Calculated properties

crystal; space group; theory; remark; result; measured
Sc2ZrPd2Pt; Immm; r²SCAN; doubtful: the cell and its end members may not have kept one structure; Sc2ZrPt3–Sc2ZrPd3 mixing energy (Immm endmembers as reference) 12.20 meV/atom; -
MgHfN2; I-42d; GGA-PBEsol; -; heat of formation -1.34 eV atom⁻¹; -
Na2Sn2O5; C2/m; r²SCAN+D3(BJ)-ATM; -; calculated energy gap 1.76 eV; -
ZrNi2Si2; I4/mmm; GAM; without LO-TO splitting; top zone-centre optical mode 572 cm⁻¹; -
Cd2GeO4; I-42m; B1WC; -; calculated energy gap 2.89 eV; Cd2GeO4 (Pnma): band gap = 3.15 eV (powder, photoelectrolysis spectra)
Ru2B3; P6_3/mmc; GGA-PBEsol; -; "phonon-limited in-plane resistivity ρab at 300 K 4.465 μΩ-cm; c-axis ρe-ph at 300 K 8.469 μΩ-cm; EPC constant λ 0.129; mean free path of electrons at 300 K 30.03 nm"; -
HfHgCu4; F-43m; HSE; without LO-TO splitting; top zone-centre optical mode 311 cm⁻¹; -
Ag10PtAu; Fmmm; EAM (force field); without LO-TO splitting; top zone-centre optical mode 182 cm⁻¹; -